First-principles data

With HSE06, we obtain for BaSrGa4O8 in P-31m an average volume per atom of 14.6 Å³ per atom.
Calculations on La2RuZn3 in R-3m with PBEsol yield an average volume per atom of 19.1 Å³ per atom.
Calculations on WS2 in P63mc with rVV10 yield an average volume per atom of 18.5 Å³ per atom. Experimentally, WS2 (R3m) has a volume of 17.74 Å³/atom (diffraction).
With SOGGA11, we obtain for Co3CuN in Pm-3m an average volume per atom of 10.6 Å³ per atom.
Calculations on Si2CGe in P-4m2 with HSE06 yield an average volume per atom of 15.0 Å³ per atom.
With HSE06, we obtain for Ga2GeSe in I-42d an average volume per atom of 24.0 Å³ per atom.
With PBEsol, we obtain for CuHgInTe3 in Cm an average volume per atom of 31.1 Å³ per atom.
Calculations on La6Sb3Se2S in C2/m (+3% uniaxial strain parallel to [010]) with r2SCAN+SOC yield an average volume per atom of 32.4 Å³ per atom.